Calculated properties

rock-salt SrTe (space group Fm-3m) | r²SCAN+rVV10 | B0: 37 GPa [measured: bulk modulus = 40 GPa]
L12 ZrRh3 (space group Pm-3m) | BEEF-vdW | rigidity modulus μ of the isotropic aggregate: 107 GPa | Young's modulus of a randomly oriented polycrystal: 272 GPa | ν_iso: 0.273 | C11: 300 GPa | C12: 151 GPa | C13: 151 GPa
triclinic disilver dimolybdate | PBE0 (remark: it relaxed far from the starting structure) | calculated band gap: 4.17 eV [measured: band gap = 2.63 eV (diffuse reflectance)]
K₃Ta₂AsS₁₁ (space group Cc) | r²SCANh | lattice parameter a: 14.411 Å | unit-cell edge length b: 12.697 Å | c-axis lattice parameter: 9.612 Å | ∠(a, c): 99.73 degrees
PbCrO₄ (lead(II) chromate) (space group P2₁/c) | optB86b-vdW | C33: 78.5 GPa | C44: 25.5 GPa | C66: 17.2 GPa
CoP₂ (cobalt diphosphide) (space group P2₁/c) | optB86b-vdW | lattice parameter a: 5.529 Å | unit-cell edge length b: 5.532 Å | c-axis lattice parameter: 5.601 Å | ∠(a, c): 114.50 degrees [measured: a = 5.55, b = 5.54, c = 5.61 Å (powder, on the paper's own axes)]
tetragonal bismuthyl chloride | B3LYP (remark: it relaxed far from the starting structure) | ω_max(Γ) with LO-TO splitting: 537 cm^-1
indium monoantimonide-I, using the r2SCAN-rVV10 relaxed structure | G0W0@r²SCAN | calculated Eg (direct): 0.32 eV [measured: band gap = 0.17 eV (ZnS type, 298 K)]
chalcopyrite cadmium germanium diphosphide (space group I-42d), geometry: r2SCAN | QSGW | calculated band gap: 1.83 eV [measured: band gap = 1.72 eV (chalcopyrite)]
HoVO4 (space group I41/amd) | r²SCAN | lattice parameter a: 7.091 Å | c-axis lattice parameter: 6.258 Å [measured: a = 7.122, c = 6.289 Å (tetragonal zircon type, 300 K, powder XRD)]
Eu (europium) (space group Im-3m) | vdW-DF2 | B0: 15 GPa [measured: Eu (bcc, Im-3m): bulk modulus = 8.3 GPa (300 K)]
Na₂Zn₃(SeO₃)₄ (space group C2/c) | revPBE+D3 | lattice parameter a: 12.096 Å | unit-cell edge length b: 6.707 Å | c-axis lattice parameter: 14.760 Å | ∠(a, c): 90.81 degrees